compound	space group	system	functional	calculated bandgap energy [eV]	observed
TaPd2Cu	P4/mmm	-	sX-LDA	0.00	-
BiInPt2Ti2	I-42d, No. 122	(110) face, t_film = 4.4 Å	HSE	0.30	-
LaPtGa3	I4mm	(100) surface, 4.3 Å film	r²SCAN	0.00	-
Ga3Se4Te2Tl3	Cm, No. 8	-	PBEsol0	0.72	-
famatinite-type Ga3InN4	-	(100) face, t_film = 6.9 Å	HISS	1.19	Ga3InN4 (alloy, P63mc): band gap 2.55 eV (film, 105 nm, 295 K, optical transmission)
BaCuPS4	I-4	(100) surface, 16.9 Å film	SCAN+rVV10	2.34	-
BiLuO2	R-3m, No. 166	-	r2SCAN+D3(BJ)	0.00	-
WZnAl2	I-4m2	(100) surface, 7.4 Å film	GGA-PBEsol	0.00	-